{"compound": "WSeTe", "system": "neutral Se-on-Te antisite in a sheet, 36-atom cell", "method": "PBEsol", "calculated max. energy gap near E_F [eV]": 1.422, "calculated E_gap (HOMO-LUMO) [eV]": 1.422}
{"compound": "ordered Ge1.5Si1.5N4", "space_group": "C2", "system": "Si-site Bi (Bi_Si) (site 2 of 2), substitution level 1/6", "method": "LDA", "remark": "doubtful: the moment doesn't fit the electron count, so bands are partly filled on this k-mesh", "calculated max. energy gap near E_F [eV]": 1.184, "calculated E_gap (HOMO-LUMO) [eV]": 0.000}
{"compound": "Ga2TeSe", "space_group": "P63mc", "system": "neutral Te vacancy, 32-atom cell", "method": "HSE06@PBE", "calculated max. energy gap near E_F [eV]": 0.506, "calculated E_gap (HOMO-LUMO) [eV]": 0.506, "lab value": "GaTe0.5Se0.5 (alloy, monoclinic, C2/m): band gap = 1.8 eV (nanostructure, photoluminescence)"}
{"compound": "ZB gallium arsenide", "system": "neutral As-on-Ga antisite (As_Ga), 32-atom simulation cell", "method": "HSE06@PBE", "calculated max. energy gap near E_F [eV]": 0.390, "calculated E_gap (HOMO-LUMO) [eV]": 0.390, "lab value": "undoped GaAs (F-43m): band gap = 1.42 eV (298 K, direct)"}
{"compound": "K2CdSiSe4", "space_group": "I-4", "system": "Bi substituting for Cd, 1 in 4", "method": "PBE+D3(BJ)", "calculated max. energy gap near E_F [eV]": 0.700, "calculated E_gap (HOMO-LUMO) [eV]": 0.700}
{"compound": "ordered W0.5Mo0.5S0.25Se1.75", "space_group": "Cm", "system": "Mo-site vanadium (site 2 of 2), with 25% vanadium", "method": "PBE+D3(BJ)", "remark": "doubtful: the moment doesn't fit the electron count, so bands are partly filled on this k-mesh", "calculated max. energy gap near E_F [eV]": 0.624, "calculated E_gap (HOMO-LUMO) [eV]": 0.000}
{"compound": "ordered Ga0.875Al0.125P", "space_group": "P3m1", "method": "PBE", "calculated max. energy gap near E_F [eV]": 1.468, "calculated E_gap (HOMO-LUMO) [eV]": 1.468}
{"compound": "ordered Cd0.5Hg0.25Zn0.25S", "space_group": "P3m1", "system": "neutral S vacancy (V_S) (next to 1 Cd and 3 Hg), 32-atom simulation cell", "method": "PBEsol", "calculated max. energy gap near E_F [eV]": 0.843, "calculated E_gap (HOMO-LUMO) [eV]": 0.843}
{"compound": "zinc-blende AlP", "space_group": "F-43m", "system": "neutral Al vacancy, 54-atom cell", "method": "PBE", "remark": "doubtful: the moment doesn't fit the electron count, so bands are partly filled on this k-mesh", "calculated max. energy gap near E_F [eV]": 1.157, "calculated E_gap (HOMO-LUMO) [eV]": 0.000, "lab value": "undoped AlP (F-43m): band gap = 2.45 eV (300 K)"}
{"compound": "strontium nickel tungstate", "space_group": "I4/m", "method": "HSEsol", "remark": "doubtful", "calculated max. energy gap near E_F [eV]": 3.545, "calculated E_gap (HOMO-LUMO) [eV]": 3.545, "maximum atom-resolved spin moment [Bohr magnetons]": 1.721, "lab value": "optical gap = 3.17 eV (from a Tauc plot for direct transitions, at room temperature, by diffuse reflectance, on a powder), ordered moment = 1.9 μB (for Ni, give or take 0.2, at 1.5 K, by neutron diffraction, on a powder)"}
{"compound": "ordered Ga0.5Al0.5P0.5As0.5", "space_group": "Pmm2", "system": "Ga-site In (In_Ga), substitution level 1/8", "method": "HSE06@PBE", "calculated max. energy gap near E_F [eV]": 1.876, "calculated E_gap (HOMO-LUMO) [eV]": 1.876}
{"compound": "ordered Ge2.5Si0.5N4", "space_group": "I-4", "system": "neutral Ge vacancy (V_Ge) (site 1 of 2), 28-atom simulation cell", "method": "LDA", "calculated max. energy gap near E_F [eV]": 1.593, "calculated E_gap (HOMO-LUMO) [eV]": 0.000}